Simulation summary

| crystal | symmetry | theory | cell volume per atom [Å3/atom] | experimental value |
|---|---|---|---|---|
| NH4BeF3 | P21/c, monoclinic | r2SCAN+D3 | 8.1 | NH4BeF3 (Pc): volume 9.49 Å³/atom (diffraction) |
| TiMn2B4 | Immm, orthorhombic | r2SCAN meta-GGA | 8.5 | - |
| Cs2PdHgH6 | I4/mmm, tetragonal | r2SCAN meta-GGA | 18.0 | - |
| Ra2PdZrO6 | P-3m1, trigonal | r2SCAN meta-GGA | 16.6 | - |